{"formula": "hexagonal yttrium fluorosulfide", "xc": "HSE", "heat of formation [eV atom⁻¹]": -3.20}
{"formula": "cubic barium stannate", "xc": "DD-RSH-CAM with spin-orbit coupling", "theoretical band-gap energy [eV]": 4.19, "observed": "band gap 2.95 eV (cubic perovskite, single crystal, optical transmission)"}